At the GGA-PBE level, zinc pyroarsenate (No. 12) shows a mean distance from the Zn site to its 6 nearest neighbours of 2.158 Å.
At the rev-vdW-DF2 level, CsGaO<sub>2</sub> (No. 123) shows a density of states within about 0.2 eV of the Fermi level of 0.217 states/eV per atom and a mean Fermi velocity of 3.039 10⁵ m/s.
At the PBE+D3(BJ) level, ordered TiReS<sub>3.5</sub>Se<sub>0.5</sub> (No. 156) shows a density of 6.000 g/cm³, a mean distance to the nearest neighbour of 2.412 Å, a lattice constant a of 3.248 Å, a lattice constant c of 23.37 Å and a mean distance from the Ti site to its 6 nearest neighbours of 2.413 Å.
At the GGA-PBEsol level, ZrTiTaN<sub>3</sub> (No. 164) (ordered, space group P-3m1, 33% unlike pairs) shows a calculated band gap of 0.00 eV.
According to MACE-MPA-0 (machine-learned potential), Mo<sub>6</sub>IrPt (No. 200) (remark: without LO-TO splitting) has a highest zone-center phonon frequency of 155 cm⁻¹.
According to MACE-MPA-0 (machine-learned potential), ordered In<sub>0.25</sub>Ga<sub>0.25</sub>Sc<sub>0.5</sub>N (No. 156) (ordered, space group P3m1, 40% unlike pairs) has an energy relative to the P3m1 order with 20% unlike pairs of -9.188 meV/atom.
At the GGA-PBEsol level, CsSnI<sub>2</sub>Br perovskite (No. 123) (+2% [100] uniaxial strain) shows a lattice constant c of 5.739 Å, a density of 4.354 g/cm³, a mean distance to the nearest neighbour of 3.238 Å, a shortest distance from I to its first shell of neighbours of 3.085 Å, a longest distance from I to its first shell of neighbours of 3.152 Å and a mean transverse strain of -0.192 %.
According to MACE-MPA-0 (machine-learned potential), LaY<sub>2</sub>LuO<sub>6</sub> (No. 8) has a bulk modulus of 119 GPa.
At the RPBE level, Zr6BiSb (P-6m2) shows a volume of 23.4 Å³ per atom.
At the DFT-LDA level, Pd<sub>3</sub>AlPb<sub>2</sub>I<sub>2</sub> (No. 44) (remark: doubtful: it includes the strain energy of another functional's geometry) shows a formation energy of -0.34 eV per atom.
According to GGA-PBEsol, ThNi<sub>2</sub>Ge<sub>2</sub> (No. 139) has a lowest optical phonon at the zone centre (negative if imaginary) of 40.46 cm⁻¹.
According to SCAN, NbHfSr2O6 (P4/mmm) has a density of states within about 0.2 eV of the Fermi level of 0.217 states/eV per atom.
Experiment gives RbBr (Fm-3m) a highest zone-centre phonon of 88 cm⁻¹ (film, far-infrared transmission). According to PBEsol+D3(BJ), rubidium bromide (No. 221) ((001)-plane biaxial strain: -2%) (remark: without LO-TO splitting) has a highest zone-center phonon frequency of 99 cm⁻¹.
At the GGA-PBE level, CaHgIn<sub>10</sub> (No. 191) shows a density of states within about 0.4 eV of the Fermi level of 0.516 states/eV per atom.
At the GGA-PBE level, Pb<sub>2</sub>ScTaS<sub>6</sub> (No. 12) (+0.5% [100] uniaxial strain) shows a lattice constant a of 11.85 Å, a lattice constant b of 6.915 Å, a lattice constant c of 6.990 Å, a density of 5.962 g/cm³, a mean distance to the nearest neighbour of 2.557 Å and a shortest distance from S to its first shell of neighbours of 2.429 Å.
At the r²SCAN level, a 2D form of ordered In<sub>0.5</sub>Ga<sub>0.5</sub>NbS<sub>2</sub>Se<sub>2</sub> (lattice parameters set to ScInNb<sub>2</sub>S<sub>4</sub>Se<sub>4</sub> values) (remark: doubtful) shows an electron affinity of 5.40 eV.